DFT results

In the lab, unstrained Ru (P63/mmc) shows a volume of 13.55 Å³/atom (diffraction). Calculations on ruthenium (-0.75% uniaxial strain along [11-20]) with LAK yield a V/N of 14.0 Å³ per atom. With PET-OMat-S (machine-learned potential), we obtain for Mg2Mo4NiRh5 (I4/mmm, no. 139) (-1% biaxial strain in the (001) plane) an E_strained − E_unstrained of 2.670 meV/atom and an average in-plane stress (tensile positive) of -2.929 GPa. Calculations on HfNbSi2C4 (P3m1, no. 156) with LDA (remark: doubtful: it includes the strain energy of another functional's geometry) yield a formation energy of -0.01 eV/atom. Calculations on ordered Rb0.5Li0.5HBrCl (C2, no. 5) (+2.4% uniaxial strain along [010]) with HSE yield a calculated energy gap of 5.65 eV. Calculations on ordered In0.625Ga0.375Te0.5Se0.5 (P3m1, no. 156) with r2SCAN+D3(BJ) yield a V/N of 30.7 Å³ per atom. With HISS, we obtain for NiCo2CuSn4 (C2/m, no. 12) (on the lattice of NiAu2CuSn4) a calculated energy gap of 0.00 eV. Calculations on TaCo4Ge5 (P4/mmm, no. 123) with r2SCAN+rVV10 yield a V/N of 12.9 Å³ per atom. With r²SCAN, we obtain for BiTl2FeO6 (P1, no. 1) (spins parallel) a net spin moment of 0.50 μB/atom. When MnRhCoGe (LiMgPdSn-type (Y-type) cubic Heusler, F-43m) is measured, the saturation moment per atom is 1.225 μB (5 K, vibrating sample magnetometry up to 50 kOe). Calculations on MnRhCoGe (F-43m, no. 216) (+2% uniaxial strain along [111], other dimensions held) with GGA-PBEsol yield a net spin moment of 1.25 μB/atom. With SevenNet-l3i5 (machine-learned potential), we obtain for LaCu2O4 (I41/a) an incompressibility of 140 GPa. Calculations on TiMoS2Te2 (P-6m2, no. 187) (+0.75% biaxial strain in the (0001) plane) with LDA (remark: doubtful: the smearing may have much effect on the result) yield a density of states within about 0.2 eV of the Fermi energy of 0.627 states/eV per atom and a maximum spin magnetic moment on a single atom of 0.000 μ_B. With PBEsol+DMFT, we obtain for ordered Zr0.5Ti0.5Co (Fm-3m, no. 225) (-2.4% biaxial strain in the (111) plane) a calculated energy gap of 0.00 eV. Measurements on BiTe (Fm-3m) find a volume of 33.85 Å³/atom (diffraction). Calculations on bismuth monotelluride (Fm-3m, no. 225) with BEEF-vdW yield a V/N of 35.5 Å³ per atom. Calculations on MnCoCdSi (P4mm) (+2.4% biaxial strain in the (100) plane) with PET-OMat-S (machine-learned potential) yield a V/N of 14.0 Å³ per atom. Calculations on C4Cl3CoO4Ge (R3, no. 146) (on the lattice of C4Cl3CoO4Si) with DD-r2SCANH yield a calculated energy gap of 6.65 eV. With HSE, we obtain for Ga4Al3P2As5 (Imm2, no. 44) a calculated energy gap of 2.09 eV.